Calculated properties

When monoclinic Br4 I2 K2 Te1 (C2/m) (-3% biaxial strain in the (010) plane) is calculated with HSEsol, the calculated minimum direct energy gap is 2.669 eV.

When tetragonal As1 Mg1 Na1 O4 (I4̄) is calculated with SevenNet-0 (machine-learned potential), the VRH shear modulus G is 17.85 GPa, the Hill-averaged Young's modulus is 46.86 GPa, the elastic stiffness coefficient c11 is 68.17 GPa, the elastic stiffness coefficient c12 is 27.19 GPa, the elastic stiffness coefficient c13 is 33.66 GPa and the elastic stiffness coefficient c33 is 51.88 GPa.

When trigonal PbHgS₂ (lead mercury sulfide) (P3m1) is calculated with r2SCAN, the bulk modulus K is 49 GPa.

We ran Stillinger-Weber (force field) on trigonal Cd1 Se1 Te2 Zn2 (P3m1) (+0.75% uniaxial strain along [11-20]) and found that its strain energy is 0.288 meV/atom and its stress along the uniaxial loading direction (positive for tension) is 0.421 GPa.

When CaCoSb2 (P4/nmm) is calculated with PBEsol+SOC, the net magnetization is 0.1 μB/atom.

We ran HSE06 on Hf3CdC (Cmcm) and found that its calculated E_gap is 0.0 eV.

When trigonal Ta₃MoN₂ (tantalum molybdenum nitride) (P3m1) is calculated with PET-MAD-S 1.6 (machine-learned potential), the E_f is -0.7 eV per atom.

When monoclinic As1 B8 N2 P3 Sb2 (C2) is calculated with r2SCAN, the median optical transition energy is 5.642 eV.

When tetragonal Ce₂Pt₄ZnPb₃ intermetallic (P4̄m2) is calculated with PBEsol, the average volume per atom is 22 Å^3/atom.

When tetragonal ScHfAs (scandium hafnium arsenide) (P4/nmm) (on the lattice of ScHfSb) is calculated with HSE06, the calculated E_gap is 0.0 eV.

When tetragonal Co₂MnAl₄ intermetallic (I4mm) is calculated with MACE-MPA-0 (machine-learned potential) (remark: not the ground state; doubtful: it relaxed to a cell whose proportions differ from the given one's by over 8%), the E_f is -0.3 eV per atom.

When unstrained NbB (Cmcm) is measured, the volume is 11.39 Å³/atom (diffraction). We ran WC on CrB-type NbB (+2.25% biaxial strain in the (001) plane) and found that its average volume per atom is 12 Å^3/atom.